Calculated properties

Compound & Symmetry & Method & Remark & Result & measured \\
\hline
triclinic Mo$_{2}$Ag$_{2}$O$_{7}$ & - & RPBE & it relaxed far from the starting structure & a 7.139 angstrom; lattice parameter b 10.987 angstrom; c-axis length 9.576 angstrom; lattice angle α 115.19 °; unit-cell angle β 91.21 °; γ 121.53 ° & a = 6.095, b = 7.501, c = 7.681 Å (single crystal, single-crystal XRD, on the paper's own axes) \\
SmBiW2O9 & Pnma & HSEsol & - & a 32.280 angstrom; lattice parameter b 5.628 angstrom; c-axis length 3.947 angstrom & a = 32.38, b = 5.664, c = 3.996 Å (293 K, diffraction, on the paper's own axes) \\
CaCu5-type Ni$_{5}$La & #191 & rVV10 & - & a 5.036 angstrom; c-axis length 4.007 angstrom & a = 5.017, c = 3.982 Å \\
SnZr$_{2}$C MAX phase & - & PBE & - & a 3.373 angstrom; c-axis length 14.748 angstrom & a = 3.358, c = 14.57 Å (211 MAX phase) \\
Ta & Im-3m & MS2 & - & a 3.276 angstrom & a = 3.304 Å (X-ray powder diffraction) \\
hexagonal CdS & - & AM05 & - & a 4.137 angstrom; c-axis length 6.730 angstrom & a = 4.135, c = 6.749 Å (wurtzite, 298 K) \\
SnMgSrSe$_{4}$ & #43 & r2SCAN & - & a 21.964 angstrom; lattice parameter b 22.115 angstrom; c-axis length 13.481 angstrom & a = 21.76, b = 21.858, c = 13.406 Å (293 K, diffraction, on the paper's own axes) \\
L12 Rh$_{3}$Ti & - & r²SCAN0 & - & a 3.788 angstrom & a = 3.815 Å (77.5 to 80 at% Rh, annealed 600 to 1630 C) \\